First-principles data

| compound | symmetry | system | functional | remark | calculated Eg [eV] | expt. |
|---|---|---|---|---|---|---|
| GaTe | - | 2D sheet | PBEsol | - | 1.50 | - |
| calcite-type BGaO3 | - | -0.5% [1-100] uniaxial strain | PBEsol | - | 4.18 | - |
| C15 Bi2K | - | (001) plane strained biaxially by +1.2% | r2SCAN | - | 0.00 | unstrained Bi2K (Fd-3m): band gap = 0 eV (a metal, no gap) |
| wurtzite GaP | P63mc | +0.8% uniaxial strain along [11-20] | r²SCAN+D4 | - | 1.63 | GaP (P63mc): band gap = 2.19 eV (nanostructure, film, 10 K, photoluminescence excitation) |
| WMoS4 | P-6m2 | +3% biaxial strain in the (0001) plane, other dimensions held | HSE06@PBE | - | 1.01 | unstrained WMoS4 (alloy, P63/mmc): band gap = 1.4 eV (photoluminescence at ambient conditions) |
| Sn3Ge4Si3 | Cm | +1% biaxial strain in the (11-20) plane | r2SCAN | - | 0.00 | - |
| Hf3S8Sn | - | 2D sheet | PBEsol | doubtful: the gap is so narrow that the bands may be crossed or inverted | 0.05 | - |
| Se2Si | Ibam, no. 72 | - | HSE06 | - | 2.38 | Se2Si (phase not stated): band gap = 2.4 eV |